LiCu2PS4 (space group I-42m), (213) surface | r2SCAN | surface energy σ: 0.5 J/m^2
Cr2O(PO4) (space group C2/c), transition: Néel | HSE06 fit to orders, Monte Carlo | Néel point from a fit to magnetic orders with the HSE06 hybrid functional: 140 K
half-Heusler lithium zinc arsenide | the RPA on the volume (on r2SCAN's orbitals) | RPA atomic volume: 17.39 Å³/atom
pentacalcium trialuminate (Ca5Al6O14) (space group Cmc21) | diffusion Monte Carlo on cohesion (with LDA's fixed nodes, against r2SCAN) | DMC correction to E_coh: -0.04 eV atom⁻¹
trinickel phosphide (Ni3P) (space group Pm-3m) | r2SCAN | cell volume per atom: 10 Å³/atom [expt.: Ni3P (I-4): volume = 10.98 Å³/atom (diffraction)]
Sc3Co2Ge3 (space group Cmcm) | r2SCAN | cell volume per atom: 16 Å³/atom [expt.: volume = 16.76 Å³/atom (diffraction)]
MnNi4 (space group Cmmm) | r2SCAN | net magnetization: 1.3 μB/atom [expt.: Ni0.8Mn0.2 (alloy): saturation moment per atom = 0.43 μB (96 K, at elevated temperature, not extrapolated to 0 K, magnetization)]
Sr2NiGa (space group R3m) | r2SCAN+rVV10 | shear modulus μ: 6 GPa | E: 18 GPa
(001) HfMoN2 surface (space group P4/mmm) | r2SCAN (remark: perhaps lowered by a distortion) | surface energy σ: 1.5 J/m^2
(100) LaPdPtGa2 surface (space group P4/nmm) | r2SCAN | surface energy σ: 1.2 J/m^2
SrFe2OSe2 (space group Pmmn) | r2SCAN | cell volume per atom: 21 Å³/atom
Pd2Te3 (space group R-3m) | optB86b-vdW | cell volume per atom: 24 Å³/atom
antimony(III) telluride (Sb2Te3) (space group Pnma), (100) facet | r2SCAN+rVV10 | E_vac − E_VBM: 4.8 eV
LaCu7O12 (space group Im-3) | r2SCAN+U | calculated direct band gap: 0.78 eV
BaMg4Si3 (space group P4/mmm), (112) surface | r2SCAN | vacuum work function: 3.6 eV
GeSiTe3 (space group P-31m) | r2SCAN+rVV10 | shear modulus μ: 13 GPa | E: 35 GPa
Na6Be8O11 (space group P-1) | diffusion Monte Carlo on cohesion (with LDA's fixed nodes) | diffusion Monte Carlo cohesive energy: 5.054 eV atom⁻¹
YSc3O6 (space group Ia-3) | r2SCAN | shear modulus μ: 79 GPa | E: 207 GPa
Fe6Ge2Si (space group P-62m) | r2SCAN | highest magnetic moment on any atom: 2.64 Bohr magnetons | magnetization: 1.40 T | absolute value of the spin polarization at EF: 52 % | energy change from FM to the most stable non-FM ordering: 50 meV per magnetic atom
ZrAl2Ge (space group I4/mmm) | OFR2 | shear modulus μ: 69 GPa | E: 172 GPa
Ga8Sb7P (space group F-43m) | HSE06 | net magnetization: 0.0 μB/atom
LiCaFeN2 (space group P21/c) | r2SCAN | cell volume per atom: 11 Å³/atom
LaAsSe3 (space group Pna21) | r2SCAN | bulk modulus B0: 43 GPa
Sr2SnS4 (space group Ama2) | HSE06 | calculated direct band gap: 3.62 eV
Sr4NiRe2O12 (space group R-3m) | HSE06 | calculated direct band gap: 3.07 eV
Rb3MnO3 (space group P21/c) | r2SCAN+U | crystal density: 4.19 g/cm3 | energy relative to the most stable decomposition products: -48 meV/atom
Mn3GeO6 (space group R3) | r2SCAN | cell volume per atom: 10 Å³/atom
Mg2VN3 (space group Cmc21) | r2SCANh | cell volume per atom: 12 Å³/atom
Mo2Mn3Si (space group P63/mmc), (10-10) surface | r2SCAN | vacuum work function: 4.5 eV
Ca2MnF6 (space group P42/mnm) | r2SCAN+DMFT at 600 K, paramagnetic | largest DMFT instantaneous on-site magnetic moment (z component): 4.93 Bohr magnetons | maximum single-axis long-lived local moment of the paramagnetic phase from DMFT: 4.93 Bohr magnetons
KNbS2 (space group P63/mmc) | HSE06 | calculated E_gap: 1.4 eV
antiperovskite Mg3SbN | HSE06 | calculated direct band gap: 1.56 eV [expt.: Mg3SbN (Pm-3m): smallest direct gap = 1.3 eV (film, 295 K, optical absorption onset)]